First-principles data

RbKNa₂Bi₂Si₂O₇(CO₃)₂ (P1) by r2SCAN+rVV10 -> V/N 13.3 Å^3/atom
Si₁₅O₈N₁₄ (Cmc2₁) by r²SCAN -> V/N 12.1 Å^3/atom
CoPdSn2Te2 (Pca21) by r²SCAN -> V/N 22.2 Å^3/atom
MgGeO₃ (C2/m) by PBEsol -> V/N 10.9 Å^3/atom [measured: MgGeO3 (C2/c): volume = 10.88 Å³/atom (293 K, diffraction)]
Cs₂CaLu₄Te₈ (Pmma) by r2SCAN+rVV10 -> V/N 35.2 Å^3/atom
Ni37Os2O40 (P-1) by r2SCAN+U -> V/N 9.4 Å^3/atom
Ni₂₆Pt₅AuGe₂₉Si₂B (Pm) by r²SCAN -> V/N 13.7 Å^3/atom
Ni2SbTe2 (P63/mmc) by r²SCAN -> V/N 21.7 Å^3/atom [measured: volume = 20.63 Å³/atom (diffraction)]